Computed values

[Stillinger-Weber (force field)] ordered Cd0.625Zn0.375S (space group #8): volume = 22.8 Å³ per atom
[SevenNet-0 (machine-learned potential)] 4H-SiC (space group P63mc): volume = 10.5 Å³ per atom [experiment: SiC (27-layer polytype, R3m): volume = 10.34 Å³/atom (diffraction)]
[DFT (PBEsol)] InWO3 (space group #221), initialized in Pm-3m symmetry: volume = 12.4 Å³ per atom
[DFT (PBEsol)] Fe3Mn6GeSi2 (space group #164), (0001) plane strained biaxially by -2.25%: volume = 10.4 Å³ per atom
[r²SCAN+rVV10] In2AlAs2Sb (space group #44), under uniaxial strain of +2.4% in the [001] direction: volume = 28.6 Å³ per atom
[GFN1-xTB (tight binding)] CoNiSi4 (space group #12), (010) plane strained biaxially by -4.5%: volume = 13.6 Å³ per atom
[DFT (PBEsol)] RuPt (space group P-6m2), +3% biaxial strain in the (11-20) plane: volume = 14.7 Å³ per atom
[DFT (PBE)] NiPdRh4S8 (space group #216), (001) plane strained biaxially by -2.4%: volume = 16.7 Å³ per atom
[PET-OMAD-S (machine-learned potential)] ZrNbCN (space group #160): volume = 11.5 Å³ per atom
[DFT (PBEsol)] Co3Ni3Sb2 (space group #99), under uniaxial strain of +0.5% in the [100] direction: volume = 12.3 Å³ per atom
[revPBE+D3(BJ)] MgTe2 (space group #166): volume = 31.8 Å³ per atom [experiment: MgTe2 (Pa-3): volume = 28.89 Å³/atom (diffraction)]
[r²SCAN+rVV10] SrSc2HfO6 (space group #44), (001) plane strained biaxially by +1.5%: volume = 12.8 Å³ per atom